Calculated properties

formula & space group & case & functional & total magnetic moment per atom [μB/atom] & experiment \\
\hline
rhombohedral CuMn2NbO6 & R3 & - & HSE12 & 0.20 & - \\
AlB2Fe2 MAB phase & - & [100] axis strained uniaxially by +3.6% & MS-PBEl & 0.57 & unstrained AlB2Fe2 (orthorhombic AlB2Fe2 type, Cmmm): saturation moment per atom 0.5 μB (powder, SQUID magnetometry) \\